Calculated properties

Formula  Symmetry  Case  Method  Remark  Result  lab value
AlGaO$_{3}$  R3c  -  rev-vdW-DF2  -  orientationally averaged effective hole mass (harmonic average) 1.526 m0  -
rutile SnO$_{2}$  -  +2% uniaxial strain along [001]  LDA  -  ΔE vs. the undeformed cell 4.240 meV atom⁻¹; σ (uniaxial, tension positive) 5.512 GPa  -
VTiSi  F-43m  -  r²SCAN  doubtful  V/N 18.2 A^3/atom  -
NiMo$_{2}$  P$\bar{3}$m1  -  MACE-MPA-0 (machine-learned potential)  doubtful: the cell is unstable against strain in DFT  elastic constant C$_{11}$ 194.0 GPa; elastic constant C$_{12}$ 232.8 GPa; elastic constant C$_{13}$ 117.8 GPa; elastic constant C$_{33}$ 301.8 GPa; elastic constant C$_{44}$ -159.5 GPa  -
Sc2Ag2Sn  P4/mbm  -  GGA-PBE  -  formation energy -0.36 eV per atom  -
CrRuCl$_{6}$  -  sheet  HSE  doubtful  magnetic moment 0.25 μB/atom  -
pyrite-type PtP$_{2}$  Pa$\bar{3}$  -  GGA-PBEsol  without LO-TO splitting  maximum zone-center phonon frequency (no LO-TO splitting) 496 cm⁻¹  -
Al$_{2}$NP  P$\bar{6}$m2  -  MACE-MPA-0+D3(BJ) (machine-learned potential)  -  elastic constant C$_{11}$ 203.2 GPa; elastic constant C$_{12}$ 241.1 GPa; elastic constant C$_{13}$ 15.63 GPa; elastic constant C$_{33}$ 117.3 GPa; elastic constant C$_{44}$ 21.40 GPa  -
cubic PdSe$_{2}$  -  +1.5% biaxial strain in the (001) plane  rVV10  -  V/N 21.4 A^3/atom  unstrained PdSe2 (Pbca): volume 21.20 Å³/atom (diffraction)
BiNbSe4  P-6m2  -1.2% biaxial strain in the (0001) plane  PBE+D3(BJ)  -  calculated energy band gap 0.00 eV  -
MnFePt6  P4/mmm  -  optB86b-vdW  -  magnetic moment 1.09 μB/atom  -
Sb2B3As5  Fmm2  at 0.5 GPa  LDA  -  near-Fermi-level density of states (DOS, window half-width ≈ 0.2 eV) 0.414 states/eV per atom  -
RhVHf$_{2}$  Cmmm  -  GGA-PBEsol  -  calculated energy band gap 0.00 eV  -
HfSiO$_{4}$  F$\bar{4}$3m  -  GGA-PBE  -  calculated energy band gap 4.76 eV  HfSiO4 (amorphous): band gap 6.0 eV
Ga$_{7}$P$_{6}$As  Cm  -  GGA-PBEsol  doubtful  conduction-band effective mass 0.30 m0  -
YTe  P63/mmc  -  PW91  -  V/N 29.5 A^3/atom  YTe (Fm-3m): volume 28.30 Å³/atom (diffraction)
TaTi  R$\bar{3}$m  -  EAM (force field)  -  energy per atom referenced to the P$\bar{6}$m2 structure 2.87 meV atom⁻¹  -
SiSn  F-43m  -  r²SCAN  -  orientationally averaged effective hole mass (harmonic average) 0.110 m0  -
B2 RuSi  -  -  r²SCAN  -  bulk modulus K 283 GPa  -
MnNi2Sb  P63/mmc  -  GGA-PBEsol  -  calculated energy band gap 0.00 eV  -
Ge6C5  C2/m  -  GGA-PBEsol  -  near-Fermi-level density of states (DOS, window half-width ≈ 0.4 eV) 0.255 states/eV per atom  -
CoIr$_{3}$  Cmmm  +2.25% biaxial strain in the (001) plane, other dimensions held  GGA-PBEsol  -  average distance from each atom to its closest neighbor 2.677 Å; minimum distance from Co to its nearest neighbors 2.677 Å; longest Co bond length in the first coordination shell 2.714 Å  -
RuSnSe$_{4}$  Cmmm  -  r²SCAN  doubtful: it includes the strain energy of another functional's geometry  formation energy -0.12 eV per atom  -
Co$_{16}$TiLa$_{2}$  R3m  -  GGA-PBE  -  formation energy -0.09 eV per atom  -